Calculations on MoTcCH [R3m] with r²SCAN yield a crystallographic density Dx of 9.40 g/cm³, a cohesive energy Ec of 5.49 eV per atom and a DOS at EF of 0.327 per eV per atom. Calculations on KNaRhH₅ (potassium sodium rhodium hydride) [Pmm2] with r²SCAN yield a computed bandgap of 1.38 eV. With r²SCAN, we obtain for UWB4 [Cmmm] a crystallographic density Dx of 12.17 g/cm³, a decomposition energy (negative if stable) of -17 meV atom⁻¹, a cohesive energy Ec of 6.91 eV per atom and a DOS at EF of 0.38 per eV per atom. With r²SCAN, we obtain for KFeSe₂ (potassium iron selenide) [C2/m] a max. atomic moment of 3.33 μ_B, a net magnetization of 0.00 T and an energy of the lowest non-ferromagnetic order relative to the ferromagnetic state of -508 meV per magnetic atom. When KFeSe2 (C2/c) is measured, the ordered moment is 3 μB (powder, for Fe, neutron diffraction). Calculations on LiMgIn5 [P4/mmm] with r²SCAN yield an incompressibility of 38 GPa. Calculations on NaInS₂ (sodium indium sulfide) [R3̄m] (temperature: 300, bands: hse06, carriers: holes, doping: 19) with derived from HSE06 and from r²SCAN's bands fitted to HSE06's (with spin-orbit coupling) yield a computed band gap with SOC of 2.80 eV. Measurements on it find a band gap of 2.3 eV. With r²SCAN+rVV10, we obtain for CaLaIr4Be4 [P4/mmm] a formation energy of -0.57 eV per atom. Calculations on KTlSb2Te4 [R-3m] with r²SCAN+rVV10 yield a magnetic moment of 0.00 μ_B/atom. Calculations on orthorhombic CsCu₅S₃ with r²SCAN+rVV10 yield a crystallographic density Dx of 5.55 g/cm³, a decomposition energy (negative if stable) of 0 meV atom⁻¹ and a cohesive energy Ec of 3.89 eV per atom. Calculations on Na₂PoTe [Cmcm] with r²SCAN+rVV10 yield a formation energy of -0.69 eV per atom. With r²SCAN+D4, we obtain for cuprous iodide [P3̄m1] a formation energy of -0.17 eV per atom. Measurements on CuI (marshite, F-43m) find a formation enthalpy of -67.8 kJ/mol (298 K). With vdW-DF-cx, we obtain for Cs₂Ag₃Cl (cesium silver chloride) [P3̄m1] a magnetic moment of 0.00 μ_B/atom.